| Crystal | Symmetry | Functional | Volume per atom [Å³/atom] | measured |
|---|---|---|---|---|
| BaCaMg2Ni | P4/mmm | r²SCAN | 28.9 | - |
| Li3Ce2AgSe6 | C2/m | r²SCAN | 23.2 | - |
| EuMnO3 | Pnma | r2SCAN+U | 11.4 | volume 11.67 Å³/atom (diffraction) |
| Ni₉GaSb₂ | P4/mmm, no. 123 | r²SCAN | 12.0 | - |
| CaZnGa₂ | Cmcm, no. 63 | r²SCAN | 19.2 | - |
| Ba2BN2Cl | I4132 | r²SCAN | 22.2 | - |
| Sr₂Au₃Al | Fmmm, no. 69 | r²SCAN | 25.7 | - |
| Cu₄In | Imma, no. 74 | r²SCAN | 13.4 | - |
| LiCaYS₃ | C2/m, no. 12 | r²SCAN | 21.2 | - |
| Rb₃AcSb₂Se₆ | C2/m, no. 12 | r2SCAN+rVV10 | 32.3 | - |
| Ti₆ON | P3̄1c, no. 163 | r²SCAN | 13.7 | - |
| C₁₄H₁₆Cl₂GaNP₂S₂ | P1̄, no. 2 | r2SCAN+rVV10 | 12.3 | - |
| Mg₂Ir₅ZnSi₂ | P4/mbm, no. 127 | r²SCAN | 14.7 | - |
| HfPt₃Al | C2/m, no. 12 | r²SCAN | 16.4 | - |
| Cu₆InSn | Pmm2, no. 25 | r²SCAN | 13.9 | - |
| Ta6MoFe | I4/mmm | r²SCAN | 16.8 | - |